Sc₂Pt₂Al (C2/m, monoclinic); r²SCAN; mass density: 9.27 g cm⁻³; signed distance to the hull of all other phases (positive above): 95 meV atom⁻¹; cohesive energy: 5.77 eV/atom; electronic density of states at the Fermi level N(EF): 0.71 per eV per atom
CoSn2 (I4/mcm); GGA-PBE; magnetic moment per atom: 0.00 μB per atom
CeOCl (P4/nmm); r2SCAN+U; mass density: 5.55 g cm⁻³; signed distance to the hull of all other phases (positive above): -195 meV atom⁻¹ [experimental value: density 5.5 g/cm³ (tetragonal)]
beryllium chloride (BeCl₂) (P-43n, cubic); r2SCAN0; V/N: 26.1 A^3/atom [experimental value: BeCl2 (Ibam): volume 22.58 Å³/atom (diffraction)]
KCrCl₂ (C2/m, monoclinic); r2SCAN+rVV10; mass density: 2.57 g cm⁻³; signed distance to the hull of all other phases (positive above): 316 meV atom⁻¹; cohesive energy: 3.22 eV/atom
Ge2Sb2Te5 (P3m1); HSE; theoretical smallest direct band-gap energy Eg,dir: 0.36 eV [experimental value: Ge2Sb2Te5 (alloy, P-3m1): optical gap 0.5 eV (optical absorption edge)]
Cs3Mo2Br9 (R3m); r2SCAN+U; formation enthalpy: -1.45 eV/atom
Li2TeO3 (P-1); r²SCAN; theoretical Eg: 3.96 eV